Simulation summary

crystal & symmetry & system & method & V/N [Å^3/atom] & measured \\
\hline
Hf3Mn2Ag & P4/mmm & at 10 GPa & DFT-LDA & 15 & - \\
WTa3Te8 & P-6m2 & - & rev-vdW-DF2 & 27 & - \\
SrSbAsO₆ & P312 & - & GGA-PBEsol & 14 & - \\
BaNb₇O₉ (barium niobium oxide) & P4/mmm & - & HSE & 13 & volume = 12.86 Å³/atom (diffraction) \\